Calculations on orthorhombic ordered In$_{0.5}$Al$_{0.5}$N [Pmn2$_1$, #31] (under uniaxial strain of -1.6% in the [010] direction) with DFT (r2SCAN) yield a calculated lowest direct band-gap energy E$_{dir}$ of 1.569 eV. In experiments on In0.5Al0.5N (alloy, wurtzite, P63mc), the optical gap is 2.56 eV (film, sputtered on sapphire, degenerate n-type 10^20-10^21 cm-3, Burstein-Moss shifted). Calculations on rhombohedral ScInS$_2$ [R$\bar{3}$m, #166] with TASK yield a calculated lowest direct band-gap energy E$_{dir}$ of 1.687 eV. With hybrid DFT (HSE06), we obtain for CaAuO2 [C2/m] a calculated lowest direct band-gap energy E$_{dir}$ of 2.667 eV. Calculations on rhombohedral Zr$_3$S$_2$Se$_4$ [R3, #146] (pressurized to 1.5 GPa) with r2SCAN+D3(BJ) yield a calculated lowest direct band-gap energy E$_{dir}$ of 1.357 eV. Calculations on orthorhombic SrYAgSe$_3$ [Cmcm, #63] with DFT-PBEsol yield a calculated lowest direct band-gap energy E$_{dir}$ of 1.509 eV. With DSH, we obtain for zinc-blende beryllium sulfide [F$\bar{4}$3m, #216] (biaxially strained by -2% in the (110) plane) a calculated lowest direct band-gap energy E$_{dir}$ of 7.174 eV. With optB88-vdW, we obtain for tetragonal LuNbO$_4$ (lutetium niobate) [I4$_1$/amd, #141] (pressurized to 6 GPa) a calculated lowest direct band-gap energy E$_{dir}$ of 3.903 eV. Calculations on hexagonal MoO$_3$ (molybdenum trioxide) [P6$_3$, #173] with hybrid DFT (HSE06) yield a calculated lowest direct band-gap energy E$_{dir}$ of 4.068 eV. Experiment gives MoO3 (orthorhombic alpha-MoO3, Pnma) a smallest direct gap of 3.2 eV (nanostructure, diffuse reflectance spectroscopy). Calculations on Li2KInCl6 [R-3] with DFT (r2SCAN) yield a calculated lowest direct band-gap energy E$_{dir}$ of 4.673 eV. Calculations on In3AlSb4 [Pm] with hybrid DFT (HSE06) yield a calculated lowest direct band-gap energy E$_{dir}$ of 0.717 eV. Calculations on rhombohedral BeZnTe$_2$ [R3m, #160] (biaxially strained by +3% in the (0001) plane) with hybrid DFT (HSE06) yield a calculated lowest direct band-gap energy E$_{dir}$ of 2.639 eV. With HSE06+D3(BJ), we obtain for orthorhombic BS (boron monosulfide) [Fmm2, #42] a calculated lowest direct band-gap energy E$_{dir}$ of 4.255 eV. With MS2, we obtain for ZnSnP2 [P-4m2] (+2% biaxial strain in the (001) plane) a calculated lowest direct band-gap energy E$_{dir}$ of 0.808 eV. Measurements on unstrained ZnSnP2 (I-42d) find a band gap of 1.45 eV (298 K). Calculations on YHOSe [P21/m] with DD-r2SCANH yield a calculated lowest direct band-gap energy E$_{dir}$ of 4.492 eV. With DFT-PBEsol, we obtain for tetragonal MgGa$_2$SiP$_4$ [I$\bar{4}$2m, #121] (in the unit cell of MgGa$_2$SiAs$_4$) a calculated lowest direct band-gap energy E$_{dir}$ of 1.008 eV. With hybrid DFT (HSE06), we obtain for In3AlAs4 [P3m1] (+1.5% biaxial strain in the (0001) plane, other dimensions held) a calculated lowest direct band-gap energy E$_{dir}$ of 0.683 eV, a strain-induced change in total energy of 5.508 meV atom⁻¹ and a mean in-plane stress σ$_∥$ (positive = tensile) of 2.106 GPa. Calculations on rhombohedral KTlI$_2$ [R3m, #160] (under uniaxial strain of +1.5% in the [11$\bar{2}$0] direction) with hybrid DFT (HSE06) yield a calculated lowest direct band-gap energy E$_{dir}$ of 3.616 eV, a strain-induced change in total energy of 0.332 meV atom⁻¹ and a uniaxial normal stress (compression negative) of 0.154 GPa. Calculations on monoclinic OsRuAs$_4$ [P2/m, #10] with r2SCANh yield a calculated lowest direct band-gap energy E$_{dir}$ of 1.537 eV. Calculations on Mg3Zn2Se5 [R-3m] with DFT (r2SCAN) yield a calculated lowest direct band-gap energy E$_{dir}$ of 1.546 eV. With rVV10, we obtain for orthorhombic ordered Ge$_{0.75}$Si$_{0.25}$ [Pmma, #51] (remark: doubtful: the gap is so narrow that the bands may be crossed or inverted) a calculated lowest direct band-gap energy E$_{dir}$ of 0.095 eV. Calculations on Ca2ThS4 [Cmmm] (-1.5% uniaxial strain along [001]) with hybrid DFT (HSE06) yield a calculated lowest direct band-gap energy E$_{dir}$ of 3.598 eV. Calculations on BaZnOTe [P63mc] with GW (G0W0@HSE06) yield a calculated lowest direct band-gap energy E$_{dir}$ of 3.579 eV. Calculations on B2AsSb [R3m] (+1.5% uniaxial strain along [1-100]) with evGW0@r2SCAN yield a calculated lowest direct band-gap energy E$_{dir}$ of 2.042 eV. Calculations on tetragonal Ba$_4$PBiO [I4mm, #107] with DFT-PBEsol yield a calculated lowest direct band-gap energy E$_{dir}$ of 0.468 eV. Calculations on Ba4CaTe5 [R-3m] (on the lattice of Ba4SrTe5) with hybrid DFT (HSE06) yield a calculated lowest direct band-gap energy E$_{dir}$ of 2.857 eV. With hybrid DFT (HSE06), we obtain for hexagonal BaSn$_3$O$_4$ [P$\bar{6}$2c, #190] a calculated lowest direct band-gap energy E$_{dir}$ of 2.579 eV. With r2SCANh, we obtain for trigonal In$_5$AlP$_3$As$_3$ [P3m1, #156] a calculated lowest direct band-gap energy E$_{dir}$ of 1.275 eV. With HISS, we obtain for rhombohedral BiSc$_3$S$_2$Te$_4$ [R3m, #160] a calculated lowest direct band-gap energy E$_{dir}$ of 1.996 eV. Calculations on tetragonal ordered Ga$_{0.5}$Al$_{0.5}$N [P4/mmm, #123] (under uniaxial strain of -1.5% in the [100] direction) with DFT (r2SCAN) yield a calculated lowest direct band-gap energy E$_{dir}$ of 2.987 eV. With hybrid DFT (HSE06), we obtain for monoclinic Ag$_2$CdSiSeTe$_3$ [Cm, #8] (biaxially strained by -3.6% in the (100) plane) a calculated lowest direct band-gap energy E$_{dir}$ of 1.170 eV, a strain-induced change in total energy of 18.38 meV atom⁻¹ and a mean in-plane stress σ$_∥$ (positive = tensile) of -2.637 GPa. Calculations on rhombohedral NaBiSn$_2$O$_6$ [R3, #146] with hybrid DFT (HSE06) yield a calculated lowest direct band-gap energy E$_{dir}$ of 4.206 eV. Calculations on rhombohedral HgCd$_2$S$_2$Se [R3m, #160] with DFT (r2SCAN) yield a calculated lowest direct band-gap energy E$_{dir}$ of 0.449 eV.